Computed values

* monoclinic K2H2Se in C2/c: DFT (r2SCAN) volume 22.8 Å³ per atom
* tetragonal VMn2 in I4/mmm: WC volume 11.3 Å³ per atom
* In6BP4As3 in R3m: DFT (PBEsol) volume 24.5 Å³ per atom
* tetragonal CsZnTlH4 in I4mm: WC volume 16.2 Å³ per atom
* Ca6ZrO8 in Fm-3m: DFT (PBEsol) volume 14.2 Å³ per atom
* monoclinic CuBi3O6 in P2/m: DFT (r2SCAN) volume 14.6 Å³ per atom
* orthorhombic MoV2TaC4 in Pmm2: DFT (PBEsol) volume 9.7 Å³ per atom
* orthorhombic Na2PbBr4 in Cmmm: DFT (LDA) volume 28.4 Å³ per atom
* monoclinic ordered Cd0.5Zn0.5SiSbP in C2: DFT (PBEsol) volume 23.8 Å³ per atom
* rhombohedral ZnZrF6 in R-3: PET-MAD-S 1.6 (machine-learned potential) volume 14.6 Å³ per atom
* orthorhombic TaTiCN in Pmm2: r2SCAN-L volume 10.8 Å³ per atom
* hexagonal Ba3BPO3 in P6_3/mmc: PBEsol+D3(BJ) volume 20.9 Å³ per atom [expt.: volume 22.13 Å³/atom (diffraction)]